Crystal; Symmetry; Method; Remark; Result; expt.
orthorhombic Fe4O5; Cmcm, orthorhombic; HSE; -; volume 10 Å^3/atom; volume = 9.94 Å³/atom (diffraction)
trigonal SrMn2As2; P-3m1, trigonal; revTPSS; in its own antiferromagnetic order; net magnetic moment μ 0.0 μB per atom; -
tetragonal yttrium nickel borocarbide; I4/mmm, tetragonal; MS2; -; "a-axis length 3.503 Å; c-axis lattice parameter 10.460 Å"; a = 3.533 Å (298 K)
defect chalcopyrite mercury thiogallate; I-4, tetragonal; r²SCAN; -; cohesive energy E_coh 3.22 eV/atom; -